First-principles data

PET-OMat-S (machine-learned potential) run on Mn2Fe3 (Fmmm) finished: polycrystalline shear modulus in the Voigt-Reuss-Hill approximation = 73.37 GPa, VRH Young's modulus = 189.5 GPa
MACE-MPA-0 (machine-learned potential) run on SnC (No. 194) (remark: doubtful: it relaxed to a cell whose proportions differ from the given one's by over 8%) finished: polycrystalline shear modulus in the Voigt-Reuss-Hill approximation = 49.45 GPa, VRH Young's modulus = 133.1 GPa, C11 = 256.6 GPa, C12 = 183.5 GPa, C13 = 92.46 GPa, C33 = 151.1 GPa
GFN1-xTB (tight binding) run on Sn5Ge4Pb (No. 160) finished: polycrystalline shear modulus in the Voigt-Reuss-Hill approximation = 17.32 GPa, VRH Young's modulus = 46.91 GPa, C11 = 73.18 GPa, C12 = 41.19 GPa, C13 = 40.79 GPa, C33 = 92.09 GPa
rigid-ion Morse (force field) run on ilmenite-type ZnGeO3 (R-3) finished: polycrystalline shear modulus in the Voigt-Reuss-Hill approximation = 88.42 GPa, VRH Young's modulus = 230.0 GPa, C11 = 388.3 GPa, C12 = 150.3 GPa, C13 = 88.72 GPa, C33 = 317.2 GPa
PET-OMat-S (machine-learned potential) run on LiCaAlAs2 (Pmmm) finished: polycrystalline shear modulus in the Voigt-Reuss-Hill approximation = 12.27 GPa, VRH Young's modulus = 32.99 GPa, Voigt-Reuss-Hill Poisson ratio ν_VRH = 0.344, polycrystalline P-wave velocity = 4.326 km/s, polycrystalline transverse sound velocity = 2.109 km/s, Debye temperature from elastic wave velocities = 235.3 K
PET-OMat-S (machine-learned potential) run on β-Sn3N4 finished: polycrystalline shear modulus in the Voigt-Reuss-Hill approximation = 27.80 GPa, VRH Young's modulus = 76.88 GPa, C11 = 147.5 GPa, C12 = 100.4 GPa, C13 = 64.20 GPa, C33 = 240.4 GPa [experiment: Sn3N4 (γ, spinel, Fd-3m): shear modulus 64 GPa (nanoindentation)]
CHGNet 0.3.0 (machine-learned potential) run on SrFeOTe (No. 63) (remark: doubtful: it relaxed to a cell whose proportions differ from the given one's by over 8%) finished: polycrystalline shear modulus in the Voigt-Reuss-Hill approximation = 12.65 GPa, VRH Young's modulus = 33.90 GPa, Voigt-Reuss-Hill Poisson ratio ν_VRH = 0.340, polycrystalline P-wave velocity = 3.294 km/s, polycrystalline transverse sound velocity = 1.621 km/s, Debye temperature from elastic wave velocities = 185.9 K
MACE-MPA-0 (machine-learned potential) run on Co3Ag3Sn2 (No. 160) finished: polycrystalline shear modulus in the Voigt-Reuss-Hill approximation = 17.34 GPa, VRH Young's modulus = 48.56 GPa, C11 = 118.0 GPa, C12 = 88.08 GPa, C13 = 61.47 GPa, C33 = 92.94 GPa
PET-OMAD-S (machine-learned potential) run on Y3Ag2HgMg3 (No. 38) finished: polycrystalline shear modulus in the Voigt-Reuss-Hill approximation = 19.66 GPa, VRH Young's modulus = 52.64 GPa, Voigt-Reuss-Hill Poisson ratio ν_VRH = 0.339, polycrystalline P-wave velocity = 3.631 km/s, polycrystalline transverse sound velocity = 1.794 km/s, Debye temperature from elastic wave velocities = 211.3 K
GFN1-xTB (tight binding) run on ZrMoS4 (No. 187) (remark: doubtful: it relaxed to a cell whose proportions differ from the given one's by over 8%) finished: polycrystalline shear modulus in the Voigt-Reuss-Hill approximation = 20.27 GPa, VRH Young's modulus = 53.96 GPa, C11 = 128.2 GPa, C12 = 54.94 GPa, C13 = 16.97 GPa
SevenNet-l3i5 (machine-learned potential) run on Hf4TiCN4 (No. 160) finished: polycrystalline shear modulus in the Voigt-Reuss-Hill approximation = 128.3 GPa, VRH Young's modulus = 329.7 GPa, C11 = 414.3 GPa, C12 = 169.6 GPa, C13 = 180.9 GPa, C33 = 406.8 GPa [experiment: Hf4TiCN4 (alloy, Fm-3m): Young's modulus 410 GPa (sound velocity)]
rev-vdW-DF2 run on HfSSe (No. 156) finished: polycrystalline shear modulus in the Voigt-Reuss-Hill approximation = 27.78 GPa, VRH Young's modulus = 67.90 GPa, C11 = 140.4 GPa, C12 = 27.58 GPa, C13 = 11.32 GPa
MACE-MPA-0+D3(BJ) (machine-learned potential) run on YAlO3 (No. 12) finished: polycrystalline shear modulus in the Voigt-Reuss-Hill approximation = 75.12 GPa, VRH Young's modulus = 195.6 GPa, Voigt-Reuss-Hill Poisson ratio ν_VRH = 0.302, polycrystalline P-wave velocity = 7.382 km/s, polycrystalline transverse sound velocity = 3.932 km/s, Debye temperature from elastic wave velocities = 584.5 K [experiment: YAlO3 (Pnma): longitudinal speed of sound 8.127 km/s (isotropic value from measured K); YAlO3 (perovskite structure, Pnma): transverse speed of sound 4.57 km/s (polycrystal)]
PET-OMAD-S (machine-learned potential) run on Pt2Pd2GeSi3 (Pm) finished: polycrystalline shear modulus in the Voigt-Reuss-Hill approximation = 59.14 GPa, VRH Young's modulus = 158.4 GPa
PET-MAD-S 1.6 (machine-learned potential) run on Zr2TiSnS8 (No. 12) finished: polycrystalline shear modulus in the Voigt-Reuss-Hill approximation = 27.78 GPa, VRH Young's modulus = 69.27 GPa, Voigt-Reuss-Hill Poisson ratio ν_VRH = 0.247, polycrystalline P-wave velocity = 4.762 km/s, polycrystalline transverse sound velocity = 2.760 km/s, Debye temperature from elastic wave velocities = 320.8 K
SevenNet-0 (machine-learned potential) run on zinc-blende GaSb finished: polycrystalline shear modulus in the Voigt-Reuss-Hill approximation = 16.15 GPa, VRH Young's modulus = 42.85 GPa, C11 = 58.63 GPa, C12 = 32.53 GPa, C44 = 18.62 GPa, Voigt-Reuss-Hill Poisson ratio ν_VRH = 0.327 [experiment: shear modulus 34.2 GPa (isotropic average of measured elastic constants), Young's modulus 76 GPa (cubic, 298 K), C11 88.4 GPa (at 298 K, from ultrasonic wave velocities), C12 40.3 GPa (at 298 K, from ultrasonic wave velocities), C44 44.8 GPa (single crystal, 298 K, adiabatic), Poisson's ratio 0.3 (sphalerite)]
PBE run on BaSiO3 (No. 38) finished: polycrystalline shear modulus in the Voigt-Reuss-Hill approximation = 50.39 GPa, VRH Young's modulus = 125.3 GPa, Voigt-Reuss-Hill Poisson ratio ν_VRH = 0.244, polycrystalline P-wave velocity = 5.406 km/s, polycrystalline transverse sound velocity = 3.147 km/s
SevenNet-l3i5 (machine-learned potential) run on Fe2PtPdNi8 (No. 6) finished: polycrystalline shear modulus in the Voigt-Reuss-Hill approximation = 69.39 GPa, VRH Young's modulus = 187.2 GPa, Voigt-Reuss-Hill Poisson ratio ν_VRH = 0.348, polycrystalline P-wave velocity = 5.350 km/s, polycrystalline transverse sound velocity = 2.580 km/s, Debye temperature from elastic wave velocities = 380.1 K
PET-OMAD-S (machine-learned potential) run on ScPdSb (No. 216), lattice fixed to that of ScNiSb finished: polycrystalline shear modulus in the Voigt-Reuss-Hill approximation = 59.24 GPa, VRH Young's modulus = 160.6 GPa, C11 = 251.2 GPa, C12 = 152.4 GPa, C44 = 66.87 GPa, Voigt-Reuss-Hill Poisson ratio ν_VRH = 0.356
SevenNet-0 (machine-learned potential) run on Ba2TiPbO6 (No. 123) finished: polycrystalline shear modulus in the Voigt-Reuss-Hill approximation = 75.74 GPa, VRH Young's modulus = 187.2 GPa, C11 = 218.0 GPa, C12 = 65.17 GPa, C13 = 66.48 GPa, C33 = 232.4 GPa
PBEsol run on Ba2AlSbO6 (No. 123) finished: polycrystalline shear modulus in the Voigt-Reuss-Hill approximation = 107.1 GPa, VRH Young's modulus = 260.3 GPa, C11 = 291.9 GPa, C12 = 95.93 GPa, C13 = 95.37 GPa
PBEsol run on RbYS2 (No. 166) finished: polycrystalline shear modulus in the Voigt-Reuss-Hill approximation = 28.79 GPa, VRH Young's modulus = 71.59 GPa, C11 = 90.15 GPa, C12 = 24.85 GPa, C13 = 26.37 GPa
MACE-MPA-0 (machine-learned potential) run on Mo7Co (No. 65) finished: polycrystalline shear modulus in the Voigt-Reuss-Hill approximation = 91.06 GPa, VRH Young's modulus = 246.0 GPa, Voigt-Reuss-Hill Poisson ratio ν_VRH = 0.351, polycrystalline P-wave velocity = 6.290 km/s, polycrystalline transverse sound velocity = 3.017 km/s, Debye temperature from elastic wave velocities = 408.1 K
PET-OMat-S (machine-learned potential) run on Pt3RuSiGe3 (Pm) finished: polycrystalline shear modulus in the Voigt-Reuss-Hill approximation = 59.79 GPa, VRH Young's modulus = 159.4 GPa
PET-OMat-S (machine-learned potential) run on Pt2CoRuSi4 (Pm) finished: polycrystalline shear modulus in the Voigt-Reuss-Hill approximation = 84.79 GPa, VRH Young's modulus = 220.9 GPa, Voigt-Reuss-Hill Poisson ratio ν_VRH = 0.303, polycrystalline P-wave velocity = 5.535 km/s, polycrystalline transverse sound velocity = 2.944 km/s, Debye temperature from elastic wave velocities = 405.8 K
PBE+D3(BJ) run on Al2SeS (No. 164), lattice fixed to that of Ga2SeS finished: polycrystalline shear modulus in the Voigt-Reuss-Hill approximation = 21.60 GPa, VRH Young's modulus = 53.84 GPa, C11 = 96.27 GPa, C12 = 25.31 GPa, C13 = 13.21 GPa
PBE run on In4GaP5 (No. 119) finished: polycrystalline shear modulus in the Voigt-Reuss-Hill approximation = 33.89 GPa, VRH Young's modulus = 86.02 GPa, C11 = 113.6 GPa, C12 = 24.92 GPa, C13 = 47.16 GPa
MACE-MPA-0 (machine-learned potential) run on HfZr2CN2 (No. 156) finished: polycrystalline shear modulus in the Voigt-Reuss-Hill approximation = 162.2 GPa, VRH Young's modulus = 402.6 GPa, C11 = 472.5 GPa, C12 = 149.2 GPa, C13 = 163.9 GPa, C33 = 436.9 GPa
PBE run on InScAl2N4 (P-42m) finished: polycrystalline shear modulus in the Voigt-Reuss-Hill approximation = 69.84 GPa, VRH Young's modulus = 182.6 GPa, C11 = 207.3 GPa, C12 = 129.7 GPa, C13 = 130.1 GPa
PBEsol run on rock-salt LiBr (No. 225) finished: polycrystalline shear modulus in the Voigt-Reuss-Hill approximation = 19.12 GPa, VRH Young's modulus = 47.02 GPa, C11 = 53.10 GPa, C12 = 16.89 GPa, C44 = 19.83 GPa [experiment: shear modulus 15.02 GPa (NaCl structure, polycrystal, 298 K, Voigt-Reuss-Hill average of single-crystal constants, from single-crystal elastic constants), Young's modulus 37.67 GPa (NaCl structure, polycrystal, 298 K, Voigt-Reuss-Hill average of single-crystal constants, from single-crystal elastic constants), C11 39.4 GPa (rocksalt), C12 18.8 GPa (rock salt, single crystal), C44 19.3 GPa (NaCl structure, single crystal, 298 K, adiabatic, ultrasonic)]
MACE-MPA-0 (machine-learned potential) run on Hf2ZrVN4 (No. 25) finished: polycrystalline shear modulus in the Voigt-Reuss-Hill approximation = 119.5 GPa, VRH Young's modulus = 309.0 GPa, Voigt-Reuss-Hill Poisson ratio ν_VRH = 0.292, polycrystalline P-wave velocity = 6.318 km/s, polycrystalline transverse sound velocity = 3.423 km/s, Debye temperature from elastic wave velocities = 506.8 K
PET-OMat-S (machine-learned potential) run on K2SnWO6 (Fm-3m) finished: polycrystalline shear modulus in the Voigt-Reuss-Hill approximation = 96.95 GPa, VRH Young's modulus = 240.3 GPa, Voigt-Reuss-Hill Poisson ratio ν_VRH = 0.239, polycrystalline P-wave velocity = 6.877 km/s, polycrystalline transverse sound velocity = 4.026 km/s, Debye temperature from elastic wave velocities = 561.9 K